Calculated properties

- AgZn<sub>2</sub>AlTe<sub>4</sub> (No. 121): r2SCAN meta-GGA a-axis lattice thermal conductivity at 300 K (r2SCAN, phonon BTE) 4.66 W/(m K), lattice thermal conductivity along the b axis at 300 K (BTE, r2SCAN) 4.66 W/(m K), c-axis κ<sub>lat</sub> at 300 K from first-principles Boltzmann transport (r²SCAN) 4.17 W/(m K), phonon mean free path at 50% cumulative lattice thermal conductivity at 300 K (BTE, r2SCAN) 148.3 nm, κ<sub>L</sub> (avg., isotopically pure, 300 K, r2SCAN-BTE) 4.55 W/(m K), 4ph scattering rate Γ<sub>4ph</sub> normalised by the total rate for heat-carrying modes at 300 K (BTE with r2SCAN force constants) 20.0 %
- PdSO3 (P21/m): r²SCAN+rVV10 a-axis lattice thermal conductivity at 300 K (r2SCAN, phonon BTE) 2.61 W/(m K), lattice thermal conductivity along the b axis at 300 K (BTE, r2SCAN) 10.57 W/(m K), c-axis κ<sub>lat</sub> at 300 K from first-principles Boltzmann transport (r²SCAN) 6.32 W/(m K), phonon mean free path at 50% cumulative lattice thermal conductivity at 300 K (BTE, r2SCAN) 25.0 nm, κ<sub>L</sub> (avg., isotopically pure, 300 K, r2SCAN-BTE) 6.10 W/(m K), 4ph scattering rate Γ<sub>4ph</sub> normalised by the total rate for heat-carrying modes at 300 K (BTE with r2SCAN force constants) 32.6 %
- W2SeS3 (P3m1): r²SCAN+rVV10 a-axis lattice thermal conductivity at 300 K (r2SCAN, phonon BTE) 130.09 W/(m K), lattice thermal conductivity along the b axis at 300 K (BTE, r2SCAN) 130.09 W/(m K), c-axis κ<sub>lat</sub> at 300 K from first-principles Boltzmann transport (r²SCAN) 1.75 W/(m K), phonon mean free path at 50% cumulative lattice thermal conductivity at 300 K (BTE, r2SCAN) 267.5 nm, κ<sub>L</sub> (avg., isotopically pure, 300 K, r2SCAN-BTE) 106.92 W/(m K), 4ph scattering rate Γ<sub>4ph</sub> normalised by the total rate for heat-carrying modes at 300 K (BTE with r2SCAN force constants) 4.8 %
- AgAuO<sub>2</sub> (No. 14): r2SCAN meta-GGA a-axis lattice thermal conductivity at 300 K (r2SCAN, phonon BTE) 5.78 W/(m K), lattice thermal conductivity along the b axis at 300 K (BTE, r2SCAN) 5.65 W/(m K), c-axis κ<sub>lat</sub> at 300 K from first-principles Boltzmann transport (r²SCAN) 8.99 W/(m K), phonon mean free path at 50% cumulative lattice thermal conductivity at 300 K (BTE, r2SCAN) 13.4 nm, κ<sub>L</sub> (avg., isotopically pure, 300 K, r2SCAN-BTE) 6.78 W/(m K), 4ph scattering rate Γ<sub>4ph</sub> normalised by the total rate for heat-carrying modes at 300 K (BTE with r2SCAN force constants) 19.3 %
- Ti<sub>3</sub>SnO<sub>8</sub> (No. 3): r2SCAN meta-GGA a-axis lattice thermal conductivity at 300 K (r2SCAN, phonon BTE) 8.16 W/(m K), lattice thermal conductivity along the b axis at 300 K (BTE, r2SCAN) 5.64 W/(m K), c-axis κ<sub>lat</sub> at 300 K from first-principles Boltzmann transport (r²SCAN) 9.50 W/(m K), phonon mean free path at 50% cumulative lattice thermal conductivity at 300 K (BTE, r2SCAN) 39.5 nm, κ<sub>L</sub> (avg., isotopically pure, 300 K, r2SCAN-BTE) 7.83 W/(m K), 4ph scattering rate Γ<sub>4ph</sub> normalised by the total rate for heat-carrying modes at 300 K (BTE with r2SCAN force constants) 4.0 %
- Sr5CrN5 (C2/m): r²SCAN+rVV10 a-axis lattice thermal conductivity at 300 K (r2SCAN, phonon BTE) 4.66 W/(m K), lattice thermal conductivity along the b axis at 300 K (BTE, r2SCAN) 4.90 W/(m K), c-axis κ<sub>lat</sub> at 300 K from first-principles Boltzmann transport (r²SCAN) 2.51 W/(m K), phonon mean free path at 50% cumulative lattice thermal conductivity at 300 K (BTE, r2SCAN) 68.6 nm, κ<sub>L</sub> (avg., isotopically pure, 300 K, r2SCAN-BTE) 4.05 W/(m K), 4ph scattering rate Γ<sub>4ph</sub> normalised by the total rate for heat-carrying modes at 300 K (BTE with r2SCAN force constants) 3.6 %
- Cs<sub>3</sub>BS<sub>3</sub> (No. 14): r2SCAN meta-GGA a-axis lattice thermal conductivity at 300 K (r2SCAN, phonon BTE) 0.28 W/(m K), lattice thermal conductivity along the b axis at 300 K (BTE, r2SCAN) 0.39 W/(m K), c-axis κ<sub>lat</sub> at 300 K from first-principles Boltzmann transport (r²SCAN) 0.34 W/(m K), phonon mean free path at 50% cumulative lattice thermal conductivity at 300 K (BTE, r2SCAN) 11.8 nm, κ<sub>L</sub> (avg., isotopically pure, 300 K, r2SCAN-BTE) 0.34 W/(m K), 4ph scattering rate Γ<sub>4ph</sub> normalised by the total rate for heat-carrying modes at 300 K (BTE with r2SCAN force constants) 15.8 %
- CuGa<sub>3</sub>As<sub>2</sub>Te<sub>2</sub> (No. 115): r²SCAN+rVV10 a-axis lattice thermal conductivity at 300 K (r2SCAN, phonon BTE) 15.66 W/(m K), lattice thermal conductivity along the b axis at 300 K (BTE, r2SCAN) 15.66 W/(m K), c-axis κ<sub>lat</sub> at 300 K from first-principles Boltzmann transport (r²SCAN) 9.88 W/(m K), phonon mean free path at 50% cumulative lattice thermal conductivity at 300 K (BTE, r2SCAN) 95.5 nm, κ<sub>L</sub> (avg., isotopically pure, 300 K, r2SCAN-BTE) 14.10 W/(m K), 4ph scattering rate Γ<sub>4ph</sub> normalised by the total rate for heat-carrying modes at 300 K (BTE with r2SCAN force constants) 12.3 %
- Gd<sub>3</sub>AlO<sub>6</sub> (No. 36): r2SCAN meta-GGA (remark: without scattering by spins) a-axis lattice thermal conductivity at 300 K (r2SCAN, phonon BTE) 4.61 W/(m K), lattice thermal conductivity along the b axis at 300 K (BTE, r2SCAN) 3.63 W/(m K), c-axis κ<sub>lat</sub> at 300 K from first-principles Boltzmann transport (r²SCAN) 5.97 W/(m K), κ<sub>L</sub> (avg., isotopically pure, 300 K, r2SCAN-BTE) 4.76 W/(m K), largest principal value of the lattice thermal conductivity tensor at 300 K calculated with the r²SCAN functional 5.97 W/(m K)
- Ca<sub>3</sub>Ga<sub>2</sub>N<sub>4</sub> (No. 15): r2SCAN meta-GGA a-axis lattice thermal conductivity at 300 K (r2SCAN, phonon BTE) 4.48 W/(m K), lattice thermal conductivity along the b axis at 300 K (BTE, r2SCAN) 4.42 W/(m K), c-axis κ<sub>lat</sub> at 300 K from first-principles Boltzmann transport (r²SCAN) 5.24 W/(m K), phonon mean free path at 50% cumulative lattice thermal conductivity at 300 K (BTE, r2SCAN) 39.6 nm, κ<sub>L</sub> (avg., isotopically pure, 300 K, r2SCAN-BTE) 4.75 W/(m K), 4ph scattering rate Γ<sub>4ph</sub> normalised by the total rate for heat-carrying modes at 300 K (BTE with r2SCAN force constants) 10.1 %
- Cu<sub>2</sub>HgGeSeS<sub>3</sub> (No. 8): r2SCAN meta-GGA a-axis lattice thermal conductivity at 300 K (r2SCAN, phonon BTE) 1.87 W/(m K), lattice thermal conductivity along the b axis at 300 K (BTE, r2SCAN) 1.71 W/(m K), c-axis κ<sub>lat</sub> at 300 K from first-principles Boltzmann transport (r²SCAN) 1.32 W/(m K), phonon mean free path at 50% cumulative lattice thermal conductivity at 300 K (BTE, r2SCAN) 58.9 nm, κ<sub>L</sub> (avg., isotopically pure, 300 K, r2SCAN-BTE) 1.55 W/(m K), 4ph scattering rate Γ<sub>4ph</sub> normalised by the total rate for heat-carrying modes at 300 K (BTE with r2SCAN force constants) 21.7 %
- rock-salt calcium sulfide: r2SCAN meta-GGA a-axis lattice thermal conductivity at 300 K (r2SCAN, phonon BTE) 27.07 W/(m K), lattice thermal conductivity along the b axis at 300 K (BTE, r2SCAN) 27.07 W/(m K), c-axis κ<sub>lat</sub> at 300 K from first-principles Boltzmann transport (r²SCAN) 27.07 W/(m K), phonon mean free path at 50% cumulative lattice thermal conductivity at 300 K (BTE, r2SCAN) 41.5 nm, κ<sub>L</sub> (avg., isotopically pure, 300 K, r2SCAN-BTE) 29.28 W/(m K), 4ph scattering rate Γ<sub>4ph</sub> normalised by the total rate for heat-carrying modes at 300 K (BTE with r2SCAN force constants) 17.3 %
- GaAl<sub>3</sub>N<sub>4</sub> (No. 8): r2SCAN meta-GGA a-axis lattice thermal conductivity at 300 K (r2SCAN, phonon BTE) 126.48 W/(m K), lattice thermal conductivity along the b axis at 300 K (BTE, r2SCAN) 173.15 W/(m K), c-axis κ<sub>lat</sub> at 300 K from first-principles Boltzmann transport (r²SCAN) 140.45 W/(m K), phonon mean free path at 50% cumulative lattice thermal conductivity at 300 K (BTE, r2SCAN) 569.5 nm, κ<sub>L</sub> (avg., isotopically pure, 300 K, r2SCAN-BTE) 150.92 W/(m K), 4ph scattering rate Γ<sub>4ph</sub> normalised by the total rate for heat-carrying modes at 300 K (BTE with r2SCAN force constants) 1.9 %
- La<sub>3</sub>FeO<sub>6</sub> (No. 36): r2SCAN meta-GGA (remark: without scattering by spins) a-axis lattice thermal conductivity at 300 K (r2SCAN, phonon BTE) 2.95 W/(m K), lattice thermal conductivity along the b axis at 300 K (BTE, r2SCAN) 2.47 W/(m K), c-axis κ<sub>lat</sub> at 300 K from first-principles Boltzmann transport (r²SCAN) 3.99 W/(m K), κ<sub>L</sub> (avg., isotopically pure, 300 K, r2SCAN-BTE) 3.14 W/(m K), lattice thermal conductivity along the most conductive direction at 300 K (BTE, r2SCAN) 3.99 W/(m K)
- InAsO3 (R3m): r2SCAN meta-GGA a-axis lattice thermal conductivity at 300 K (r2SCAN, phonon BTE) 7.25 W/(m K), lattice thermal conductivity along the b axis at 300 K (BTE, r2SCAN) 7.25 W/(m K), c-axis κ<sub>lat</sub> at 300 K from first-principles Boltzmann transport (r²SCAN) 6.27 W/(m K), phonon mean free path at 50% cumulative lattice thermal conductivity at 300 K (BTE, r2SCAN) 57.3 nm, κ<sub>L</sub> (avg., isotopically pure, 300 K, r2SCAN-BTE) 6.92 W/(m K), 4ph scattering rate Γ<sub>4ph</sub> normalised by the total rate for heat-carrying modes at 300 K (BTE with r2SCAN force constants) 12.8 %
- CsCd<sub>4</sub>P<sub>3</sub> (No. 123): r²SCAN+rVV10 a-axis lattice thermal conductivity at 300 K (r2SCAN, phonon BTE) 1.79 W/(m K), lattice thermal conductivity along the b axis at 300 K (BTE, r2SCAN) 1.79 W/(m K), c-axis κ<sub>lat</sub> at 300 K from first-principles Boltzmann transport (r²SCAN) 0.64 W/(m K), phonon mean free path at 50% cumulative lattice thermal conductivity at 300 K (BTE, r2SCAN) 10.7 nm, κ<sub>L</sub> (avg., isotopically pure, 300 K, r2SCAN-BTE) 1.41 W/(m K), 4ph scattering rate Γ<sub>4ph</sub> normalised by the total rate for heat-carrying modes at 300 K (BTE with r2SCAN force constants) 17.7 %
- BaYCuTe<sub>3</sub> (No. 63): r²SCAN+rVV10 a-axis lattice thermal conductivity at 300 K (r2SCAN, phonon BTE) 2.53 W/(m K), lattice thermal conductivity along the b axis at 300 K (BTE, r2SCAN) 1.00 W/(m K), c-axis κ<sub>lat</sub> at 300 K from first-principles Boltzmann transport (r²SCAN) 1.33 W/(m K), phonon mean free path at 50% cumulative lattice thermal conductivity at 300 K (BTE, r2SCAN) 17.2 nm, κ<sub>L</sub> (avg., isotopically pure, 300 K, r2SCAN-BTE) 1.63 W/(m K), 4ph scattering rate Γ<sub>4ph</sub> normalised by the total rate for heat-carrying modes at 300 K (BTE with r2SCAN force constants) 13.3 %
- MgHgSe2 (Pmn21): r2SCAN meta-GGA a-axis lattice thermal conductivity at 300 K (r2SCAN, phonon BTE) 1.17 W/(m K), lattice thermal conductivity along the b axis at 300 K (BTE, r2SCAN) 0.50 W/(m K), c-axis κ<sub>lat</sub> at 300 K from first-principles Boltzmann transport (r²SCAN) 0.81 W/(m K), phonon mean free path at 50% cumulative lattice thermal conductivity at 300 K (BTE, r2SCAN) 8.5 nm, κ<sub>L</sub> (avg., isotopically pure, 300 K, r2SCAN-BTE) 0.84 W/(m K), 4ph scattering rate Γ<sub>4ph</sub> normalised by the total rate for heat-carrying modes at 300 K (BTE with r2SCAN force constants) 36.2 %
- ferrous pseudobrookite (iron dititanate): r2SCAN meta-GGA (remark: without scattering by spins) a-axis lattice thermal conductivity at 300 K (r2SCAN, phonon BTE) 7.47 W/(m K), lattice thermal conductivity along the b axis at 300 K (BTE, r2SCAN) 6.94 W/(m K), c-axis κ<sub>lat</sub> at 300 K from first-principles Boltzmann transport (r²SCAN) 6.10 W/(m K), κ<sub>L</sub> (avg., isotopically pure, 300 K, r2SCAN-BTE) 6.85 W/(m K), lattice thermal conductivity along the most conductive direction at 300 K (BTE, r2SCAN) 7.47 W/(m K)
- NdGaTe2 (P21/m): r²SCAN+rVV10 a-axis lattice thermal conductivity at 300 K (r2SCAN, phonon BTE) 1.24 W/(m K), lattice thermal conductivity along the b axis at 300 K (BTE, r2SCAN) 1.13 W/(m K), c-axis κ<sub>lat</sub> at 300 K from first-principles Boltzmann transport (r²SCAN) 1.30 W/(m K), phonon mean free path at 50% cumulative lattice thermal conductivity at 300 K (BTE, r2SCAN) 30.6 nm, κ<sub>L</sub> (avg., isotopically pure, 300 K, r2SCAN-BTE) 1.23 W/(m K), 4ph scattering rate Γ<sub>4ph</sub> normalised by the total rate for heat-carrying modes at 300 K (BTE with r2SCAN force constants) 21.2 %
- tetraindium triselenide (No. 58): r²SCAN+rVV10 a-axis lattice thermal conductivity at 300 K (r2SCAN, phonon BTE) 0.66 W/(m K), lattice thermal conductivity along the b axis at 300 K (BTE, r2SCAN) 0.56 W/(m K), c-axis κ<sub>lat</sub> at 300 K from first-principles Boltzmann transport (r²SCAN) 1.18 W/(m K), phonon mean free path at 50% cumulative lattice thermal conductivity at 300 K (BTE, r2SCAN) 25.6 nm, κ<sub>L</sub> (avg., isotopically pure, 300 K, r2SCAN-BTE) 0.80 W/(m K), 4ph scattering rate Γ<sub>4ph</sub> normalised by the total rate for heat-carrying modes at 300 K (BTE with r2SCAN force constants) 17.1 % [experiment: thermal conductivity = 1 W/(m K) (polycrystal, 298 K, spark plasma sintered, micron-sized grains), thermal conductivity = 0.84 W/(m K) (polycrystal, 323 K, less the electrons' part, laser flash)]
- LiNbO3-type MgTiO3 (R3c): r2SCAN meta-GGA a-axis lattice thermal conductivity at 300 K (r2SCAN, phonon BTE) 12.75 W/(m K), lattice thermal conductivity along the b axis at 300 K (BTE, r2SCAN) 12.75 W/(m K), c-axis κ<sub>lat</sub> at 300 K from first-principles Boltzmann transport (r²SCAN) 12.20 W/(m K), phonon mean free path at 50% cumulative lattice thermal conductivity at 300 K (BTE, r2SCAN) 31.2 nm, κ<sub>L</sub> (avg., isotopically pure, 300 K, r2SCAN-BTE) 12.72 W/(m K), 4ph scattering rate Γ<sub>4ph</sub> normalised by the total rate for heat-carrying modes at 300 K (BTE with r2SCAN force constants) 4.0 % [experiment: MgTiO3 (R-3): thermal conductivity = 7.53 W/(m K) (commercial dielectric ceramic grade), thermal conductivity = 6.7 W/(m K) (ceramic, 298 K, 1.7% porosity)]
- HfS2Cl2 (C2/m): r²SCAN+D4 a-axis lattice thermal conductivity at 300 K (r2SCAN, phonon BTE) 5.86 W/(m K), lattice thermal conductivity along the b axis at 300 K (BTE, r2SCAN) 9.15 W/(m K), c-axis κ<sub>lat</sub> at 300 K from first-principles Boltzmann transport (r²SCAN) 1.65 W/(m K), 4ph scattering rate Γ<sub>4ph</sub> normalised by the total rate for heat-carrying modes at 300 K (BTE with r2SCAN force constants) 6.2 %, phonon mean free path at 50% cumulative lattice thermal conductivity at 300 K (BTE, r2SCAN) 56.5 nm, κ<sub>L</sub> (avg., isotopically pure, 300 K, r2SCAN-BTE) 5.37 W/(m K)
- Cd<sub>3</sub>ZnO<sub>4</sub> (No. 31): r2SCAN meta-GGA a-axis lattice thermal conductivity at 300 K (r2SCAN, phonon BTE) 6.54 W/(m K), lattice thermal conductivity along the b axis at 300 K (BTE, r2SCAN) 5.63 W/(m K), c-axis κ<sub>lat</sub> at 300 K from first-principles Boltzmann transport (r²SCAN) 8.20 W/(m K), phonon mean free path at 50% cumulative lattice thermal conductivity at 300 K (BTE, r2SCAN) 27.2 nm, κ<sub>L</sub> (avg., isotopically pure, 300 K, r2SCAN-BTE) 6.98 W/(m K), 4ph scattering rate Γ<sub>4ph</sub> normalised by the total rate for heat-carrying modes at 300 K (BTE with r2SCAN force constants) 15.4 %